orthorhombic samarium orthochromite / B3LYP / formation enthalpy -3.18 eV/atom
CrNaSi₂O₆ (C2/c) / optB88-vdW / lattice parameter a 9.648 Å / b-axis length 8.727 Å / lattice parameter c 5.293 Å / β 107.35 deg [measured: a = 9.579, b = 8.722, c = 5.267 Å (single crystal, 297 K, single-crystal X-ray diffraction, on the paper's own axes)]
L12 Pt₃Sc / rVV10 / cell volume per atom 16.6 Å³ per atom [measured: volume 15.50 Å³/atom (diffraction)]
TaCl3 (C2/m) / r2SCAN+D4 / calculated smallest direct gap 0.63 eV
scacchite (manganese dichloride) / optB86b-vdW / cell volume per atom 22.4 Å³ per atom
alpha-aluminum oxide hydroxide / optB86b-vdW / single-crystal elastic constant C33 263 GPa / single-crystal elastic constant C44 93.4 GPa / single-crystal elastic constant C66 126 GPa
Cd₄As₂I₃ (Pa3̄) / SCAN / formation enthalpy -0.42 eV/atom
PrLuSe3 (Cmcm) / MS2 / formation enthalpy -1.96 eV/atom
In₂La₂BaSe₇ (Pbam) / PBE0 / calculated bandgap energy 2.25 eV
wolframite-type magnesium wolframate (P2/c) / PBE+U / electronic dielectric constant 4.24
dicobalt boride (Co₂B) (I4/mcm) / DFT (PBEsol) / lattice parameter a 4.903 Å / lattice parameter c 4.187 Å [measured: a = 5.014, c = 4.219 Å (Guinier powder XRD)]
hcp Mg (P63/mmc) / DFT (PBE) / lattice parameter a 3.195 Å / lattice parameter c 5.190 Å [measured: a = 3.209, c = 5.211 Å (hcp)]
C14 Mn₂Ta / revPBE (remark: in its own antiferromagnetic order) / net spin moment 0.00 μB per atom
hexagonal CrH (P63/mmc) / RPBE / net spin moment 0.00 μB per atom
LBO (LBO) / PET-OMat (a learned potential that was trained on PBE), at its own relaxed structure and not DFT's / formation enthalpy -2.42 eV/atom [measured: formation enthalpy -2335.9 kJ/mol (orthorhombic, 298 K)]
marcasite-type OsAs₂, at the r2SCAN geometry / HLE17 / calculated smallest direct gap 0.96 eV
Ti₃Nd₂BaO₁₀ (P2₁/m) / HSEsol (remark: it relaxed far from the starting structure) / cell volume per atom 12.7 Å³ per atom [measured: volume 12.99 Å³/atom (diffraction)]
pyrite-type nickel disulphide (Pa3̄) / DFT (PBEsol) / lattice parameter a 5.524 Å [measured: a = 5.677 Å (pyrite)]
Heusler alloy TiRu₂Ge / rev-vdW-DF2 / calculated bandgap energy 0.00 eV
lithium metagermanate (Li₂GeO₃) (Cmc2₁) / revPBE (remark: of the electrons alone, at long wavelengths) / n 1.73 / Δn 0.0495 [measured: refractive index 1.7 (at 589 nm)]
Cu3Au-type Au₃Pd / revPBE+D3 / lattice parameter a 4.021 Å
α-BeH2 (Ibam) / revPBE / formation enthalpy -0.01 eV/atom [measured: BeH2 (phase not stated): formation enthalpy -19.3 kJ/mol]
K2Te (Fm-3m), on the r2SCAN+rVV10 structure / PBE0 / calculated bandgap energy 3.66 eV
NaCl-type thulium(II) telluride, valence configuration includes 4f / hybrid DFT (HSE06) / TO phonon frequency at Γ 101 cm⁻¹ [measured: zone-centre TO phonon 115 cm⁻¹ (IR reflectivity)]